- filled skutterudite CeFe4P12 (Im-3): AM05 a 7.674 angstrom [observed: a = 7.791 Å (single crystal, 300 K, synchrotron X-ray azimuthal scan)]
- monoclinic LiBO2: HSEsol a 5.783 angstrom, b lattice parameter 4.328 angstrom, unit cell dimension c 6.397 angstrom, angle between the a and c axes 114.85 deg [observed: a = 5.853, b = 4.346 Å (monoclinic, infinite BO2 chains, single crystal, P2_1/c setting, single-crystal XRD, on the paper's own axes)]
- antifluorite Na2Te: DFT-r2SCAN a 7.268 angstrom [observed: a = 7.314 Å (antifluorite)]
- C54-TiSi2: revPBE+D3 a 4.687 angstrom, b lattice parameter 8.037 angstrom, unit cell dimension c 8.409 angstrom [observed: a = 4.8, b = 8.27, c = 8.55 Å (quoted from Rosenkranz and Frommeyer, on the paper's own axes)]
- pyrite FeS2 (Pa-3, no. 205): rVV10 a 5.476 angstrom [observed: a = 5.418 Å (295 K, diffraction)]
- alpha-MoO3 (Pnma): HSE06+D3 (remark: D3 may have made this false) a 14.159 angstrom, b lattice parameter 3.653 angstrom, unit cell dimension c 3.889 angstrom [observed: a = 3.962, b = 13.86, c = 3.697 Å (alpha, orthorhombic layered, powder, Pbnm setting, diffraction, on the paper's own axes)]
- Cd3As2 (I4_1/acd, no. 142): DFT-PBEsol a 12.599 angstrom, unit cell dimension c 25.439 angstrom [observed: a = 12.653, c = 25.458 Å (centered tetragonal, single crystal, X-ray diffraction)]
- HfPtSn (F-43m, no. 216): B3LYP a 6.414 angstrom [observed: a = 6.31 Å (diffraction)]
- rutile SnO2: r²SCANh a 4.743 angstrom, unit cell dimension c 3.188 angstrom [observed: a = 4.73, c = 3.18 Å (cassiterite)]
- rock-salt KCl (Fm-3m): r²SCANh a 6.291 angstrom [observed: a = 6.293 Å (fcc, 298 K)]
- rhombohedral SbI3 (R-3): vdW-DF3-opt2 a 7.406 angstrom, unit cell dimension c 20.457 angstrom [observed: a = 7.485, c = 20.93 Å (trigonal (red), AsI3 type, 298 K, X-ray powder diffraction)]
- LiLuF4 (I4_1/a, no. 88): optB86b-vdW a 5.141 angstrom, unit cell dimension c 10.574 angstrom [observed: a = 5.123, c = 10.52 Å (single crystal)]